DFT results

We ran DFT-PBEsol on N substituting for C in B3 titanium carbide (6.25% N doping) and found that its a is 4.673 Å, its ⟨d⟩ from the doped site to its 4 NNs is 1.997 Å and its relative change in mean atomic volume is -0.692 %.

When Si substituting for In (site 1 of 5) in In5AlN6 (No. 156) (1 of 15 replaced) is calculated with rSCAN (remark: doubtful: it includes the strain energy of another functional's geometry), the ΔE_sub is -2.2 eV.

We ran DFT (LDA) on a (100) slab of MgZr2TiBi2 (No. 71) (slab thickness = 6.3 Å) (remark: doubtful: it includes the strain energy of another functional's geometry) and found that its surface formation energy is 1.2 J/m².

We ran DFT (LDA) on SnGeO4 (Cmmm) and found that its a is 6.395 Å, its b-axis lattice constant is 6.503 Å and its lattice parameter c is 3.042 Å.

When Nb2CN (P4/mmm) is calculated with DFT-PBEsol (remark: doubtful), the near-Fermi-level density of states (DOS, window half-width ≈ 0.4 eV) is 0.443 states/eV per atom.

When a (11-20) slab of NiAl3 (nickel trialuminide) (No. 166) (slab thickness = 5.7 Å) is calculated with DFT-PBE, the workfunction is 4.3 eV.

We ran MACE-MPA-0 (machine-learned potential) on N substituting for C in C (I41/amd) (under -1% of biaxial strain in the (001) plane, 1 in 32) and found that its ΔE_sub is 1.1 eV.

Measurements on GeS (Pnma) find an electron affinity of 4.11 eV (photoemission ionisation energy minus band gap). We ran DFT-PBEsol on a (11-20) slab of GeS (germanium monosulfide) (No. 160) (slab thickness = 22.6 Å) and found that its E_vac − E_CBM is 4.1 eV.

When the (010) surface of SnGeTe2 (Cm) (4.3 Å film) is calculated with rev-vdW-DF2, the E_vac − E_CBM is 3.9 eV.

As measured, Cr3Te4 (C2/m) has a saturation moment per atom of 0.986 μB (monoclinic). We ran DFT-PBEsol on monoclinic Cr3Te4 and found that its magnetic moment is 1.4 μB per atom.

When In substituting for Ge (4-fold site) in γ-germanium nitride (1 of 12 replaced) is calculated with DFT-PBEsol (remark: doubtful: the moment doesn't fit the electron count, so bands are partly filled on this k-mesh), the M_tot per cell is 0.824 μB and the largest atomic spin magnetic moment is 0.043 μB.

We ran DFT-PBE on a (11-20) slab of GaAlSb2 (No. 160) (slab thickness = 8.8 Å) and found that its surface formation energy is 0.5 J/m².

When Sb substituting for Te in Ga4TeSeS2 (No. 156) (1 of 4 replaced) is calculated with PET-OMat-S+D3(BJ) (machine-learned potential), the ΔE_sub is 0.9 eV.

We ran DFT (LDA) on a (110) slab of Ni3Zn2Ga (No. 123) (slab thickness = 7.9 Å) and found that its theoretical VBM–CBM gap is 0.0 eV.

When an ultrathin sheet of WSSe (No. 164) (2L) is calculated with HSE06@PBE, the ionization energy is 4.7 eV.

We ran DFT-PBE on the (100) surface of GeSe2 (Fdd2) (6.9 Å film) and found that its average nearest-neighbor distance is 2.353 Å, its separation of the film's two opposite outermost atomic planes is 6.168 Å and its minimum atomic pair distance r_min is 2.289 Å.